First-principles data

Calculations on CaSnF6 (P312, #149) (at 16 gigapascals) with r²SCAN yield a calculated minimum direct energy gap of 6.838 eV.
Calculations on Ca2MgS3 (Immm, #71) with r²SCAN yield an average electronic part of the relative permittivity of 4.740 and a direction-averaged n(0) of 2.177.
With r²SCAN, we obtain for post-perovskite magnesium metagermanate ((100) in-plane biaxial strain of +1%) a volume per atom of 9 A^3/atom. In the lab, unstrained MgGeO3 (C2/c) shows a volume of 10.88 Å³/atom (293 K, diffraction).
Calculations on LaLuAg2O2 (Imma, #74) with MS1 yield an average DOS within approximately ±0.4 eV of the Fermi level of 0.235 states/eV per atom.